Computed values

compound & symmetry & functional & remark & volume per atom [Å³/atom] & measured \\
\hline
ScRhNiHg & F$\bar{4}$3m, no. 216 & r²SCAN & - & 16 & - \\
ordered Ca$_{3}$Al$_{1.5}$Ga$_{0.5}$As$_{4}$ & P1, no. 1 & LDA & - & 23 & - \\
Ag2Sn & Cmcm & PBEsol & doubtful: it relaxed to a cell whose proportions differ from the given one's by over 8% & 19 & - \\
Rb$_{2}$ZnCl$_{4}$ & I4/mmm, no. 139 & PBEsol+D3(BJ) & - & 26 & Rb2ZnCl4 (Pnma): volume = 30.21 Å³/atom (diffraction) \\
YNi$_{4}$Sn & Cmmm, no. 65 & MS1 & - & 15 & - \\
GaSb & - & r²SCAN & - & 29 & - \\
CaGa$_{2}$Sb$_{2}$O$_{7}$ & R32, no. 155 & r²SCAN & - & 16 & - \\
Re4S4TeSe3 & R3m & HISS & - & 19 & - \\